Computed values

Crystal; Symmetry; Case; experiment; Theory; Volume per atom [A^3/atom]
ordered Zr₀.₂Ti₀.₈N; #166; -; -; DFT-LDA; 10
Mn₃WBa₄O₁₂; #229; -; -; PBE+U; 13
tetragonal BaTiO3; P4mm; +1.5% biaxial strain in the (100) plane; unstrained BaTiO3 (P4mm): volume 12.85 Å³/atom (diffraction); DFT (PBE); 14
MoTiN₂; #164; -; -; DFT (PBE); 10
TiHfCN; #160; -; -; DFT (PBEsol); 11
Zr₂CIn MAX phase; -; -; -; SevenNet-0 (machine-learned potential); 19
ordered ReS₀.₅Se₁.₅; #156; -; -; DFT-LDA; 18
Zn₃SnTe₄; #123; -; -; DFT (PBE); 26